Simulation summary

HSE06 run on zinc-blende AlP (F-43m) finished: calculated band gap = 2.33 eV [experiment: band gap = 2.45 eV (300 K, indirect absorption edge)]